Calculated properties

Q: What does LAK give for ScAu₄ (I4/m, #87) (+1.6% uniaxial strain along [110])?
A: The electronic density of states near the Fermi level (within about 0.2 eV) is 0.278 states/eV per atom.

Q: What does GGA-PBEsol give for Mg₃CuGa₂Al₃ (P6̄2m, #189)?
A: The electronic density of states near the Fermi level (within about 0.2 eV) is 0.301 states/eV per atom.

Task: estimate the GGA-PBEsol result for Heusler TiCo₂Ge (+2% biaxial strain in the (110) plane, other dimensions held).
Answer: electronic density of states near the Fermi level (within about 0.2 eV) 0.367 states/eV per atom, average vF 2.748 10⁵ m/s, spin polarisation in the vicinity of the Fermi level 42.65 %, largest local spin magnetic moment μ_spin 1.035 μ_B, ΔE vs. the undeformed cell 13.63 meV/atom and mean biaxial stress (tension positive) 8.725 GPa

Q: What does HISS give for Pd2Te (P63/mmc)?
A: The electronic density of states near the Fermi level (within about 0.2 eV) is 0.491 states/eV per atom.

Task: estimate the TM result for Ti₂PtAl₃ (R3̄m, #166).
Answer: electronic density of states near the Fermi level (within about 0.2 eV) 0.891 states/eV per atom

Q: What does HSE06 give for Ti₂NiPdGa₂ (P6̄m2, #187) (at 12 GPa)?
A: The electronic density of states near the Fermi level (within about 0.2 eV) is 0.439 states/eV per atom.

Task: estimate the optB86b-vdW result for CoZn₃ (I4/mmm, #139).
Answer: electronic density of states near the Fermi level (within about 0.2 eV) 0.570 states/eV per atom and average vF 3.702 10⁵ m/s

Q: What does SCAN+rVV10 give for Cd₂PtAg (P4/mmm, #123)?
A: The electronic density of states near the Fermi level (within about 0.2 eV) is 0.280 states/eV per atom.

Q: What does TM give for Y2Al (I4/mcm) (on the lattice of Y2Ga)?
A: The electronic density of states near the Fermi level (within about 0.2 eV) is 1.407 states/eV per atom.

Task: estimate the GGA-PBEsol result for CsF₂ (I4/mmm, #139) (+5.4% shear strain between [110] and [001]).
Answer: electronic density of states near the Fermi level (within about 0.2 eV) 0.461 states/eV per atom, average vF 4.969 10⁵ m/s, ΔE vs. the undeformed cell 1.860 meV/atom and shearing stress (τ) 0.538 GPa

Task: estimate the r²SCAN result for BaPt₂Zn₄ (I4/mmm, #139).
Answer: electronic density of states near the Fermi level (within about 0.2 eV) 0.376 states/eV per atom

Q: What does HSEsol+SOC give for BaYPt₂ (P4/mmm, #123) (on the lattice of CaYPt2)?
A: The electronic density of states near the Fermi level (within about 0.2 eV) is 0.310 states/eV per atom and the average vF is 7.233 10⁵ m/s.

Q: What does r²SCAN give for CaF2-type nickel disilicide (-1% biaxial strain in the (001) plane)?
A: The electronic density of states near the Fermi level (within about 0.2 eV) is 0.270 states/eV per atom, the average vF is 6.582 10⁵ m/s, the polarization-averaged intraband plasma energy is 5.325 eV, the unscreened plasma energy in the basal plane is 5.241 eV, the intraband plasma energy for polarisation parallel to the c axis is 5.490 eV and the ρ × λ (directional average) is 13.89 10⁻¹⁶ Ω m².
In the lab, unstrained NiSi2 (Fm-3m) shows a plasma energy of 4.6 eV (Drude fit to optical constants). In the lab, unstrained NiSi2 (Fm-3m) shows a plasma energy of 4.6 eV.

Task: estimate the GGA-PBEsol result for InBSb₂ (P4̄m2, #115).
Answer: electronic density of states near the Fermi level (within about 0.2 eV) 0.134 states/eV per atom, VRH shear modulus G 28.01 GPa, Young's modulus E in the Hill approximation 73.04 GPa, C11 95.80 GPa, C12 36.93 GPa and C13 47.31 GPa

Q: What does WC give for TiNb₂ (Cmmm, #65)?
A: The electronic density of states near the Fermi level (within about 0.2 eV) is 1.609 states/eV per atom.

Task: estimate the WC result for CaAuSb (P63mc).
Answer: electronic density of states near the Fermi level (within about 0.2 eV) 0.060 states/eV per atom

Task: estimate the optB88-vdW result for Ag5Y (P4/mmm).
Answer: electronic density of states near the Fermi level (within about 0.2 eV) 0.392 states/eV per atom

Task: estimate the GGA-PBEsol result for InGa₂N₂As (Imm2, #44) (-1.5% biaxial strain in the (001) plane).
Answer: electronic density of states near the Fermi level (within about 0.2 eV) 0.188 states/eV per atom, ΔE vs. the undeformed cell 3.215 meV/atom and mean biaxial stress (tension positive) -2.096 GPa

Task: estimate the PBEsol+SOC result for WNi₂ (Cmcm, #63).
Answer: electronic density of states near the Fermi level (within about 0.2 eV) 0.476 states/eV per atom

Q: What does optB88-vdW give for TiGaB (P6̄m2, #187) (+1% biaxial strain in the (0001) plane)?
A: The electronic density of states near the Fermi level (within about 0.2 eV) is 0.182 states/eV per atom, the average vF is 2.977 10⁵ m/s, the ΔE vs. the undeformed cell is 3.132 meV/atom and the mean biaxial stress (tension positive) is 4.026 GPa.

Task: estimate the GGA-PBEsol result for YSbSe (I4/mmm, #139).
Answer: electronic density of states near the Fermi level (within about 0.2 eV) 0.075 states/eV per atom, VRH shear modulus G 41.27 GPa, Young's modulus E in the Hill approximation 104.7 GPa, C11 140.3 GPa, C12 75.15 GPa and C13 27.13 GPa

Task: estimate the GGA-PBEsol result for Sr₃CuAg₂As₃ (R32, #155) (-3% biaxial strain in the (10-10) plane, other dimensions held).
Answer: electronic density of states near the Fermi level (within about 0.2 eV) 0.198 states/eV per atom, ΔE vs. the undeformed cell 19.27 meV/atom and mean biaxial stress (tension positive) -4.698 GPa

Task: estimate the r²SCAN result for SrMgZn₂ (R3m, #160).
Answer: electronic density of states near the Fermi level (within about 0.2 eV) 0.510 states/eV per atom, average vF 6.251 10⁵ m/s, polarization-averaged intraband plasma energy 5.184 eV, unscreened plasma energy in the basal plane 5.762 eV, ρ × λ (directional average) 14.31 10⁻¹⁶ Ω m² and basal-plane ρλ 12.03 10⁻¹⁶ Ω m²

Task: estimate the r²SCAN result for Nb5Cu (P4/mmm).
Answer: electronic density of states near the Fermi level (within about 0.2 eV) 0.979 states/eV per atom, polarization-averaged intraband plasma energy 5.970 eV, unscreened plasma energy in the basal plane 6.482 eV, intraband plasma energy for polarisation parallel to the c axis 4.784 eV, ρ × λ (directional average) 7.156 10⁻¹⁶ Ω m² and basal-plane ρλ 5.975 10⁻¹⁶ Ω m²